When ScRuH [Pmma] is calculated with DFT-r2SCAN, the volume is 11.9 Å³ per atom.

We ran DFT-r2SCAN on LuOs₂AlC [Cmcm] and found that its volume is 15.4 Å³ per atom.

We ran DFT-r2SCAN on NaCuO₂ [C2/m] and found that its volume is 11.4 Å³ per atom. In experiments on it, the volume is 11.44 Å³/atom (diffraction).

We ran DFT-r2SCAN on HfIrSi [Pnma] and found that its volume is 15.7 Å³ per atom.